Computed values

r²SCAN gives YTa7O19 (P-6c2, No. 188) (remark: without LO-TO splitting) a highest-frequency Γ mode without LO–TO splitting of 991 cm-1.
r²SCAN predicts that TaW7 (Im-3m, No. 229) (remark: without LO-TO splitting) has a highest-frequency Γ mode without LO–TO splitting of 228 cm-1.
r2SCAN+rVV10 gives Ag2In2Se3S (C2, No. 5) (remark: without LO-TO splitting) a highest-frequency Γ mode without LO–TO splitting of 312 cm-1.
r²SCAN gives perovskite SrIrO3 (Pnma) (remark: without LO-TO splitting) a highest-frequency Γ mode without LO–TO splitting of 614 cm-1.
r2SCAN+U predicts that Mn3AsO8 (P63mc) (remark: has imaginary modes; without LO-TO splitting) has a highest-frequency Γ mode without LO–TO splitting of 701 cm-1.
r²SCAN predicts that Ag2PdF5 (C2/c, No. 15) (remark: without LO-TO splitting) has a highest-frequency Γ mode without LO–TO splitting of 531 cm-1.
r²SCAN predicts that SiO2 (Fd-3m, No. 227) (remark: has imaginary modes; without LO-TO splitting) has a highest-frequency Γ mode without LO–TO splitting of 1215 cm-1. Measurements on SiO2 (rutile (stishovite), P42/mnm) find a highest zone-centre phonon of 967 cm⁻¹ (Raman scattering).
r2SCAN+rVV10 predicts that W2MoTe4Se2 (P3m1) (remark: has imaginary modes; without LO-TO splitting) has a highest-frequency Γ mode without LO–TO splitting of 337 cm-1.